Ag₂Ni₅ [#12] | PET-OMat-S (machine-learned potential) | min. optical phonon freq. at Γ (imag. as negative) 83.57 1/cm
CoRuSi₂(001) slab [#4], 9.1 Å slab | r2SCAN meta-GGA | average DOS within approximately ±0.2 eV of the Fermi level 0.411 states/eV per atom
MoReSe₄ [#8], nanosheet, thickness 1 layer | PBE+D3(BJ) | average distance from each atom to its closest neighbor 2.515 Å | thickness t measured between outermost atomic centres 3.609 Å | cell length a 3.202 Å | unit-cell edge length b 5.708 Å
Al₂GeSiY₂(010) slab [#38], 4.0 Å slab | GGA-PBE (remark: doubtful) | average DOS within approximately ±0.2 eV of the Fermi level 0.468 states/eV per atom
LaNaP₄Zn₄ [#10] | PET-MAD-S 1.6 (machine-learned potential) | Hill shear modulus 39.56 GPa | modulus of elasticity (Hill average) 98.91 GPa | highest zone-center phonon frequency of the computed cell 339.7 1/cm
rock-salt hafnium(III) nitride(001) slab, 11.3 Å slab | PW91 (remark: doubtful: it includes the strain energy of another functional's geometry) | surface energy 1.47 J/m2
Cl₂ILi₃ [#139] | PBEsol+D3(BJ) | V/N 18.9 Å³ per atom
HfTe5 [Cmcm], neutral Te vacancy (next to 1 Hf and 5 Te), 36-atom cell | HSE06 hybrid DFT | largest on-site spin moment 0.000 Bohr magnetons
CuNiSi [#216] | GGA-PBEsol (remark: without LO-TO splitting) | ω_max(Γ) 322 1/cm
AlGaN₂(11-20) slab [#156], 9.4 Å slab | PBE+D3(BJ) (remark: doubtful: it includes the strain energy of another functional's geometry) | surface energy 2.41 J/m2
LiNiO2 [C2/m], (100) surface, 9.6 Å film | GGA-PBE (remark: doubtful: the gap is so narrow that the bands may be crossed or inverted) | calculated energy gap 0.06 eV; vs observed: bulk LiNiO2 (R-3m): band gap = 0.4 eV (powder)
CHf₂N₃Ti₂ [#166] | PET-OMat-S (machine-learned potential) | B_0 247 GPa
CN₅Ti₆ [#2], Se_N (site 1 of 3), 1 of 10 replaced | GGA-PBEsol | ΔE_sub 4.81 eV
In2PSb [R3m], (11-20) surface, 4.4 Å film | GGA-PBE | surface energy 0.31 J/m2
GeSi2N4 [I-42d], neutral Li interstitial, 28-atom cell, from the pure elements | GGA-PBE | defect formation energy 3.29 eV
Be₄SSe₃ [#215] | HSE03 | calculated largest eigenvalue gap in the neighborhood of the Fermi level 3.274 eV | calculated energy separation between the highest filled and lowest empty states 3.274 eV
fluorite strontium difluoride [#225] | PET-MAD-S 1.6 (machine-learned potential) | E_form -4.28 eV per atom; vs observed: formation enthalpy = -1216.3 kJ/mol (298 K)
Mg3Zn2O5 [I4/mmm] | GGA-PBE | V/N 9.8 Å³ per atom
Ag₂Co₃CuSn₂ [#25] | GGA-PBEsol | E_form 0.18 eV per atom
Ca₂CuO₃ (dicalcium cuprate) [#71], (001) slab, 18.1 Å slab | GGA-PBEsol | surface energy 0.86 J/m2
Sb₂S₃ (diantimony trisulfide) [#12], As_S (3-fold site), 1 of 18 replaced | MACE-MPA-0+D3(BJ) (machine-learned potential) | ΔE_sub 1.03 eV
GaAlO3 [R3c] | GGA-PBEsol | C44 109.2 GPa | VRH Poisson's ratio 0.273 | isotropic aggregate V_P 8.642 km/s | transverse elastic wave velocity in the polycrystal 4.830 km/s | elastic-constant Debye temperature T_D 766.4 K
N₂VW(10-10) slab [#164], 9.7 Å slab | PET-MAD-S 1.6 (machine-learned potential) | surface energy 2.19 J/m2
CoMg₂O₄ [#227], Na_Mg, 1 of 8 replaced | r2SCAN meta-GGA | calculated largest eigenvalue gap in the neighborhood of the Fermi level 0.958 eV | calculated energy separation between the highest filled and lowest empty states 0.000 eV
InN₂Sc [#8], C_N (site 2 of 6), 1 of 18 replaced | r2SCAN+D3(BJ)-ATM (remark: doubtful: it includes the strain energy of another functional's geometry) | ΔE_sub 3.52 eV
C₅HfTa₃W [#44] | GGA-PBE (remark: doubtful: it includes the strain energy of another functional's geometry) | Ta₄WC₅–Hf₄WC₅ mixing energy (Immm endmembers as reference) -13.27 meV per atom
CGa₂O(11-20) slab [#160], 8.2 Å slab | r2SCAN meta-GGA | surface energy 1.26 J/m2
chalcopyrite cadmium germanium diphosphide(110) slab [#122], 6.1 Å slab | GGA-PBE | ionisation energy 5.42 eV
α-LiAlO2 [R-3m], (11-20) surface, 8.5 Å film | HSE06@PBE | electron affinity (EA) 2.01 eV
InLi(110) slab [#221], 14.2 Å slab | r2SCAN meta-GGA | surface energy 0.43 J/m2
zinc-blende boron monophosphide(110) slab, 8.0 Å slab | HSE06@PBE | calculated energy gap 1.37 eV; vs observed: bulk BP (F-43m): band gap = 2.0 eV (298 K)
O₄RuTi(100) slab [#113], 4.7 Å slab | DFT-LDA | average DOS within approximately ±0.2 eV of the Fermi level 1.002 states/eV per atom